Computed values

We ran r²SCAN on MgHgZn$_{2}$Te$_{2}$Se$_{2}$ (C2) and found that its hole effective mass (harmonic mean over directions) is 0.300 mₑ, its frequency of the highest optical mode at Γ in the computed cell is 296.5 cm⁻¹ and its E$_{mix}$ (ref. MgHgZn$_{2}$Se$_{4}$ and MgHgZn$_{2}$Te$_{4}$, both I-42m) is 9.778 meV atom⁻¹.
We ran GGA-PBEsol on Si$_{5}$GeSn$_{4}$ (R3m) (remark: without LO-TO splitting) and found that its highest phonon wavenumber at q = 0 (without LO–TO splitting) is 450 cm⁻¹.
We ran GGA-PBEsol on Cs$_{2}$CaCl$_{2}$I$_{2}$ (I4/mmm) (+1.5% [100] uniaxial strain) and found that its lowest zone-centre optic mode frequency (negative when imaginary) is 28.68 cm⁻¹, its ε$_{∞}$ (isotropic average) is 3.100 and its long-wavelength index of refraction (isotropic average) is 1.761.
When Mg$_{2}$SiO$_{4}$ (Fd-3m) ((110) biaxial strain, ε$_{∥}$ = +3%, ε$_{⊥}$ = 0) is calculated with GGA-PBEsol (remark: without LO-TO splitting), the highest phonon wavenumber at q = 0 (without LO–TO splitting) is 762 cm⁻¹. Measurements on unstrained Mg2SiO4 (Fd-3m) find a highest zone-centre phonon of 834 cm⁻¹ (Raman).
We ran SevenNet-l3i5 (machine-learned potential) on ZrNbAl$_{6}$ (C2/m) and found that its mean atomic volume is 16.8 A^3/atom.
When TiSiC2 (P-4m2) is calculated with PBEsol+DMFT, the largest local d moment surviving at long times in the paramagnet is 0.025 μ_B and the max. instantaneous d moment is 1.461 μ_B.
We ran HSE06+BSE on LiHfNO (Pmmn) and found that its refractive index at 589 nm including excitonic effects is 2.489.
We ran r²SCAN on Sc$_{8}$In (I4/mmm) and found that its lowest zone-centre optic mode frequency (negative when imaginary) is 107.8 cm⁻¹.
We ran GGA-PBEsol on NaCu$_{3}$O$_{2}$ (P2) (remark: doubtful) and found that its ε$_{∞}$ (isotropic average) is 6.309 and its long-wavelength index of refraction (isotropic average) is 2.512.
We ran GGA-PBEsol on Zr$_{5}$C (R-3m) and found that its ρ$_{calc}$ is 6.586 g cm⁻³, its mean NN distance is 2.692 angstrom, its cell parameter a is 3.237 angstrom, its c is 39.02 angstrom and its first-shell ⟨d⟩ at the Zr site is 3.074 angstrom.
We ran HSE on Ti$_{3}$C$_{2}$V (P6$_{3}$/mmc) and found that its lowest zone-centre optic mode frequency (negative when imaginary) is 40.97 cm⁻¹.
When PtRh$_{2}$Zn (Cmmm) is calculated with PET-MAD-S 1.6 (machine-learned potential) (remark: without LO-TO splitting), the highest phonon wavenumber at q = 0 (without LO–TO splitting) is 246 cm⁻¹.